Computed values

cubic AuGa3 in Fm-3m; GGA-PBEsol; density of states within about 0.2 eV of the Fermi level 0.344 states/eV per atom; mean Fermi velocity 11.10 10⁵ m/s
Ge3Si3N8 in P-6, -1% uniaxial strain along [11-20]; GGA-PBEsol; mean transverse strain 0.281 %
rhombohedral barium titanate in R3m, ε_biax = +4.5% in the (0001) plane; GGA-PBEsol; strain normal to the (0001) plane -1.037 %
rhombohedral Ge2O6SnZr in R3m, ε_biax = +2% in the (10-10) plane; DFT-LDA; energy relative to the unstrained cell 5.517 meV/atom; mean in-plane stress, positive in tension 3.383 GPa
trigonal copper gallium oxide (CuGaO2) in P3m1; GGA-PBE; volume 12.6 Å³ per atom [expt.: CuGaO2 (R-3m): volume 11.32 Å³/atom (diffraction)]
Mg4Zn3O7 in R-3m, R-3m order with 43% unlike pairs; GGA-PBEsol; volume 9.5 Å³ per atom
rhombohedral Al3AuHf2 in R-3m; DFT-LDA; lattice constant a 5.242 Å; lattice constant c 12.59 Å; density 10.56 g/cm³; mean distance to the nearest neighbour 2.739 Å; shortest distance from Hf to its first shell of neighbours 3.045 Å; longest distance from Hf to its first shell of neighbours 3.219 Å
Sn2SSe, sheet; GGA-PBE (remark: doubtful); lattice constant b 4.405 Å
BaSrTi2O6 in Fm-3m; rigid-ion Morse (force field); longitudinal speed of sound in a polycrystal 7.197 km/s; transverse speed of sound in a polycrystal 4.063 km/s; elastic Debye temperature 580.4 K
monoclinic IrSi4Ta3 in Pm; r²SCAN; density of states within about 0.2 eV of the Fermi level 0.341 states/eV per atom
Mg2CdZnO4 in P3m1; PBE0@PBE; calculated smallest direct gap 3.148 eV
Ni2Cu2N in P4/mmm, +1.6% uniaxial strain along [110], other dimensions held; GGA-PBEsol; calculated band gap 0.00 eV